First-principles data

KLiBeF4 (space group P6_3) was studied in r2SCAN+rVV10, where its V/N equals 13 Å³/atom. BaCdTiS4 (space group I-4) was studied in DFT (PBE), where its V/N equals 28 Å³/atom. Within DFT (r2SCAN), MnAlO2(OH)2 (space group Pm) is found to have a V/N of 8 Å³/atom. Within r2SCAN+U, Sr2MnO2Cl2 (space group I4/mmm) is found to have a V/N of 19 Å³/atom. Cs2ScInBr6 (space group I4/m) was studied in r2SCAN+rVV10, where its V/N equals 37 Å³/atom. Experiment gives BaZr(BO3)2 (R3c) a volume of 13.07 Å³/atom (diffraction). barium zirconium borate (BaZr(BO3)2) (space group R-3) was studied in DFT (r2SCAN), where its V/N equals 13 Å³/atom. Yb2Pt (space group Fddd) was studied in DFT (PBE), where its V/N equals 25 Å³/atom. As measured, CaCO3·6H2O (C2/c) has a volume of 8.24 Å³/atom (243 K, diffraction). CaCO3·6H2O (space group C2/c) was studied in r2SCAN+D3, where its V/N equals 8 Å³/atom.